| formula | space group | system | theory | remark | result | expt. |
|---|---|---|---|---|---|---|
| ordered Sn₀.₅Si₀.₅TeF | Pmn2₁ | - | rev-vdW-DF2 | - | density 4.551 g/cm³; mean distance to the nearest neighbour 2.218 Å; lattice constant a 4.267 Å; lattice constant b 10.44 Å; lattice constant c 7.207 Å; mean distance from the Te site to its first shell of neighbours 2.690 Å | - |
| ordered Ta₀.₅Nb₀.₅N | P6̄m2 | +1.5% biaxial strain in the (0001) plane | PBE | - | density of states within about 0.2 eV of the Fermi level 0.209 states/eV per atom; mean Fermi velocity 4.628 10⁵ m/s; energy relative to the unstrained cell 10.79 meV/atom; mean in-plane stress, positive in tension 10.47 GPa | - |
| Pb₃ZnO₄ | P4mm | +0.5% uniaxial strain along [100] | HSE06@PBE | - | computed smallest direct gap 2.786 eV | - |
| SnVS₄ | Cmmm | at 1 GPa | AM05 | - | density of states within about 0.2 eV of the Fermi level 0.449 states/eV per atom; spin polarisation near the Fermi level 59.62 %; largest spin moment on one atom 1.158 μB | - |
| cubic Ba2BiTaO6 | Fm-3m | +0.75% uniaxial strain along [001] | PBE | - | mean electron mass 0.67 m_e | - |
| Au4GeSiSb4 | Amm2 | - | r2SCAN | doubtful: it includes the strain energy of another functional's geometry | energy of formation 0.2 eV/atom | - |
| VTa₃O₁₀ | Pm | +1% biaxial strain in the (001) plane | PBE | - | volume 14 Å³/atom | - |
| TiPbO₃ | Pm3̄m | on the lattice of PbZrO3 | PBE | - | shear modulus (Hill average) 49.66 GPa; Young's modulus (Hill average) 122.5 GPa; elastic constant C11 113.0 GPa; elastic constant C12 58.06 GPa; elastic constant C44 73.75 GPa | unstrained TiPbO3 (P4mm): Young's modulus = 81 GPa (298 K); unstrained TiPbO3 (cubic paraelectric, Pm-3m): C11 = 234 GPa (783 K), C44 = 62 GPa (783 K) |
| GaZrSrSb | Amm2 | -1% uniaxial strain along [100] | PBE | - | lattice constant a 4.000 Å; lattice constant b 4.220 Å; lattice constant c 13.09 Å; density 5.566 g/cm³; mean distance to the nearest neighbour 2.914 Å; shortest distance from Zr to its first shell of neighbours 2.908 Å | - |
| Ga₄Mn | Im3̄m | -3% uniaxial strain along [111] | PBE | - | computed band gap 0.0 eV | unstrained Ga4Mn (Im-3m): band gap = 0 eV (a metal, no gap) |
| TaNb4N5 | Cm | -3% biaxial strain in the (001) plane | PET-MAD-S 1.6 (machine-learned potential) | - | volume 10 Å³/atom | - |
| Al₂PN | P4̄m2 | on the lattice of Ga2PN | PBE | doubtful: differences from other cells or methods may come from unequal k-meshes, smearings or other settings | shear modulus (Hill average) 63.26 GPa; Young's modulus (Hill average) 154.5 GPa; elastic constant C11 176.9 GPa; elastic constant C12 37.59 GPa; elastic constant C13 66.35 GPa; elastic constant C33 138.4 GPa | - |
| ordered Sn₀.₁₂₅Si₀.₈₇₅C | R3m | - | GFN1-xTB (tight binding) | - | hole mass (harmonic mean over directions) 1.678 m_e | - |
| Mn₉NdSi₄ | I4/mcm | - | PBE | - | volume 13 Å³/atom | - |
| wurtzite CdS | - | - | PBE | - | density 4.632 g/cm³; mean distance to the nearest neighbour 2.561 Å; lattice constant a 4.189 Å; lattice constant c 6.817 Å; mean distance from the Cd site to its 4 nearest neighbours 2.562 Å | density = 4.82 g/cm³ (greenockite, hexagonal), a = 4.14, c = 6.71 Å (hexagonal) |
| Ti₃CaSr₂O₉ | Cmmm | -2% uniaxial strain along [010] | rigid-ion Morse (force field) | - | energy relative to the unstrained cell 4.019 meV/atom; uniaxial stress, positive in tension -5.486 GPa | - |
| hcp Ni | P6₃/mmc | - | MS2 | - | net moment 0.7 μB/atom | Ni (Fm-3m): saturation moment per atom = 0.616 μB (extrapolated to 0 K) |
| V₆Ca₂BaO₁₅ | P1 | - | PBE+U | - | energy of formation -2.7 eV/atom | - |
| Cr3FeSi4 | R3 | +2.4% biaxial strain in the (0001) plane | PBE | - | density of states within about 0.2 eV of the Fermi level 0.759 states/eV per atom; spin polarisation near the Fermi level -10.14 %; largest spin moment on one atom 0.910 μB; mean in-plane stress, positive in tension 8.665 GPa | - |
| BaPbRu2O6 | I-42m | - | r2SCAN | - | computed band gap 0.0 eV | - |
| alpha-AlNaO₂ | - | +2.4% biaxial strain in the (0001) plane | PBE | - | lattice constant a 2.969 Å; lattice constant c 15.96 Å; density 3.350 g/cm³; mean distance to the nearest neighbour 2.085 Å; shortest distance from O to its first shell of neighbours 1.984 Å; longest distance from O to its first shell of neighbours 1.984 Å | AlNaO2 (α-NaFeO2 type, R-3m): density = 3.61 g/cm³ (high-pressure form, synthesised at 110 kbar and 900 C); unstrained AlNaO2 (α-NaFeO2 type, R-3m): a = 2.868, c = 15.88 Å |
| ordered W₀.₅Mo₀.₅S₂ | - | 2D form, +1% uniaxial strain along a shortest lattice vector | LAK | - | computed smallest direct gap 1.953 eV | - |
| GaTlSeTe | P6̄m2 | - | PET-OMat-S+D3(BJ) (machine-learned potential) | - | bulk modulus 27 GPa | - |
| alpha-ScHO₂ | Pnma | - | PBE | - | energy of formation -2.6 eV/atom | ScHO2 (orthorhombic): formation enthalpy = -1093.3 kJ/mol (298 K) |